Calculated properties

We ran HSE06 on lithium zinc thiophosphate [I-4] (at a pressure of 3 GPa) and found that its calculated lowest direct band-gap energy E_dir is 4.094 eV.
We ran HSE06@PBE on zinc-blende beryllium sulfide [F-43m] (at a pressure of 6 GPa) and found that its calculated lowest direct band-gap energy E_dir is 6.832 eV.
When half-Heusler HfPtGe [F-43m] is calculated with HSE06, the calculated lowest direct band-gap energy E_dir is 2.125 eV.
As measured, LiO (P63/mmc) has an optical gap of 3.0 eV (powder, 295 K, UV/Vis diffuse reflectance). When hexagonal lithium peroxide [P6_3/mmc] is calculated with HSEsol, the calculated lowest direct band-gap energy E_dir is 4.355 eV.
In the lab, BN (hexagonal (layered), P63/mmc) shows a smallest direct gap of 6.42 eV (film, 300 K, photocurrent excitation spectroscopy). When boron nitride [Fmm2] ((010) biaxial strain, ε = +1%) is calculated with HSE06, the calculated lowest direct band-gap energy E_dir is 5.832 eV.
In experiments on ZnS (P63mc), the band gap is 3.91 eV (2H, 2 K, gap at Gamma). When wurtzite ZnS [P63mc] (started as wurtzite) is calculated with GW (G0W0@PBE), the calculated lowest direct band-gap energy E_dir is 3.439 eV.
In the lab, CsCdBr3 (P63/mmc) shows an optical gap of 4.1 eV (experimental value quoted from earlier work). When CsNiCl3-type cesium cadmium bromide is calculated with HSE06@PBE, the calculated lowest direct band-gap energy E_dir is 4.024 eV.
When O3-NaScO2 [R-3m] (at a pressure of 2 GPa) is calculated with GGA-PBEsol, the calculated lowest direct band-gap energy E_dir is 4.749 eV.
When AlBPSb [P3m1] is calculated with LAK, the calculated lowest direct band-gap energy E_dir is 1.594 eV.
Experimentally, CuBr (cubic, F-43m) at ambient pressure has a band gap of 2.94 eV (293 K). We ran GGA-PBEsol on γ-copper(I) bromide (at a pressure of 0.5 GPa) and found that its calculated lowest direct band-gap energy E_dir is 0.456 eV.
In the lab, Al0.5In0.5P (alloy, F-43m) shows a smallest direct gap of 2.69 eV (film, 5 K). When InAlP2 [P-4m2] (uniaxial strain ε = -3.6% along [100]) is calculated with GW (G0W0@LDA), the calculated lowest direct band-gap energy E_dir is 2.205 eV.
We ran GW (G0W0@PBE) on NaSnP [P6_3mc] and found that its calculated lowest direct band-gap energy E_dir is 1.846 eV.